Crystal & Symmetry & Case & Theory & Remark & Result & expt. \\
\hline
NbSi & Pnma, orthorhombic & - & hybrid DFT (HSE06) & doubtful: it includes the strain energy of another functional's geometry & E$_{form}$ -0.65 eV/atom & - \\
NaLi2MoF6 & R-3 & +3% uniaxial strain along [0001] & DFT (r2SCAN) & - & average volume per atom 12.0 Å^3/atom & - \\
HgInBr & F$\bar{4}$3m, cubic & - & hybrid DFT (HSE06) & - & E$_{form}$ -0.44 eV/atom & - \\
RuSi$_{2}$ & Fm$\bar{3}$m, cubic & - & MACE-MPA-0 (machine-learned potential) & - & average volume per atom 15.3 Å^3/atom & - \\
Mn$_{3}$PtC & P$\bar{4}$m2, tetragonal & - & MS-B86bl & - & average volume per atom 12.2 Å^3/atom & - \\
rock-salt AgI & - & - & DFT (PBEsol) & - & B$_{0}$ 47 GPa & bulk modulus = 26 GPa (B1, 298 K, high-pressure phase, extrapolated to zero pressure, Birch-Murnaghan fit with K0' assumed 5.4, high-pressure X-ray diffraction) \\
Sb5AlN3P3 & P3m1 & - & TM & - & average volume per atom 23.4 Å^3/atom & - \\
MgYCu$_{2}$ & Fm$\bar{3}$m, cubic & - & DFT (PBEsol) & - & density of electronic states g(E) within roughly 0.2 eV on either side of the Fermi level 0.802 states/eV per atom; mean carrier speed at the Fermi energy 4.599 10⁵ m/s; arithmetic mean of the Voigt and Reuss shear moduli 24.94 GPa; E$_{Hill}$ 67.59 GPa; C$_{11}$ 110.5 GPa; C$_{12}$ 61.45 GPa & - \\
Zr2BTe & P63/mmc & - & DFT (r2SCAN) & - & E$_{form}$ -0.95 eV/atom & - \\
BaFeO6Se & No. 149 & - & PBEsol+SOC & - & maximum local spin moment 1.669 μB; maximum absolute local orbital moment 0.002 μB & - \\
MgNb$_{2}$Ni$_{3}$ & P4/mmm, tetragonal & biaxial ε$_{∥}$ = +0.8%, (001) plane & DFT (PBEsol) & - & minimum optical phonon frequency ω$_{min}$ at the Γ point (imaginary modes negative) 96.22 cm⁻¹ & - \\
Ge$_{2}$SSe$_{3}$ & Cm, monoclinic & biaxial ε$_{∥}$ = -2.4%, (001) plane & r2SCAN+D3(BJ) & - & minimum optical phonon frequency ω$_{min}$ at the Γ point (imaginary modes negative) 58.27 cm⁻¹ & - \\
BaSr$_{3}$S$_{4}$ & Cmmm, orthorhombic & - & DFT (PBEsol) & doubtful & electron effective mass m* 0.41 m_0 & - \\
Y$_{3}$Zn$_{2}$Ga & P4/mmm, tetragonal & - & optB88-vdW & - & density of electronic states g(E) within roughly 0.2 eV on either side of the Fermi level 0.914 states/eV per atom & - \\
CaLaPtCu & Amm2 & - & DFT (PBEsol) & - & minimum optical phonon frequency ω$_{min}$ at the Γ point (imaginary modes negative) 84.63 cm⁻¹ & - \\
TiPdSn & P6$_{3}$/mmc, hexagonal & - & DFT (PBEsol) & - & ρ$_{0λ}$ along c 4.893 10⁻¹⁶ Ω m² & - \\
La4CoIr3Ge4 & I-42m & - & PET-OMat-S (machine-learned potential) & - & E$_{form}$ -0.74 eV/atom & - \\
NaSnH & Ama2, orthorhombic & - & hybrid DFT (HSE06) & - & E$_{form}$ -0.08 eV/atom & - \\
LuSeF & Cmcm, orthorhombic & - & PET-MAD-S 1.6 (machine-learned potential) & - & lattice thermal conductivity (κ$_{xx}$ + κ$_{yy}$ + κ$_{zz}$)/3 at 300 K 5.424 W m-1 K-1; directionally averaged lattice thermal conductivity at 300 K without isotope scattering 5.479 W m-1 K-1 & - \\
Sc$_{4}$HfZrCo$_{6}$ & I4/mmm, tetragonal & - & DFT (PBEsol) & - & net spin moment 0.19 μB per atom & - \\
Mg$_{2}$In$_{2}$Se$_{3}$Te$_{2}$ & P$\bar{3}$m1, trigonal & - & rev-vdW-DF2 & - & electron effective mass m* 0.27 m_0 & - \\
dehydroxylated pyrophyllite (Al$_{2}$Si$_{4}$O$_{11}$) & - & -1.5% [010] uniaxial strain & r2SCAN+D3(BJ) & - & maximum distance from Si to its first-shell neighbors 1.636 Å; average Poisson strain 0.343 % & - \\
Re$_{4}$S$_{3}$Se$_{5}$ & P3m1, trigonal & - & r2SCAN+D3(BJ) & - & calculated energy band gap 0.00 eV & - \\
Cu$_{2}$PS$_{4}$ & I$\bar{4}$2m, tetragonal & +2.4% biaxial strain in (001), no Poisson relaxation & r2SCAN+D3(BJ)-ATM & - & density of electronic states g(E) within roughly 0.2 eV on either side of the Fermi level 0.974 states/eV per atom; strain energy per atom 6.145 meV/atom; mean biaxial stress (tension positive) 1.998 GPa & - \\
Ca$_{2}$SiO$_{4}$ & C2/c, monoclinic & - & DFT (PBEsol) & - & average volume per atom 13.4 Å^3/atom & Ca2SiO4 (P21/c): volume = 12.32 Å³/atom (diffraction) \\
TePBr & P3m1, trigonal & - & r2SCAN+D3(BJ) & - & E$_{form}$ -0.15 eV/atom & - \\
SnSeTe & P$\bar{3}$m1, trigonal & +3% biaxial strain in (0001), no Poisson relaxation & v2-sregTM & doubtful & density of electronic states g(E) within roughly 0.2 eV on either side of the Fermi level 0.658 states/eV per atom & - \\
PbFCl-type BaHCl & - & - & DFT (r2SCAN) & - & ε(0) 8.6 & - \\
Si3Ge5 & Amm2 & - & GFN1-xTB (tight binding) & - & average volume per atom 23.4 Å^3/atom & - \\
Hg$_{2}$SnPbP$_{4}$ & I$\bar{4}$, tetragonal & - & DFT (r2SCAN) & - & density 6.732 g/cm³; average nearest-neighbor distance 2.554 Å; lattice parameter along the a axis 5.959 Å; c 11.82 Å; average of the 4 shortest interatomic distances from the Pb site 2.629 Å & - \\
Al$_{2}$RuCu & Fm$\bar{3}$m, cubic & - & PET-OMat-S (machine-learned potential) & - & arithmetic mean of the Voigt and Reuss shear moduli 47.98 GPa; E$_{Hill}$ 130.8 GPa; C$_{11}$ 177.8 GPa; C$_{12}$ 149.1 GPa; C$_{44}$ 101.1 GPa; Hill-averaged Poisson ratio 0.363 & - \\
Zr$_{2}$CoSi$_{2}$ & C2/m, monoclinic & -0.8% [010] uniaxial strain & DFT (PBEsol) & - & average volume per atom 15.6 Å^3/atom & - \\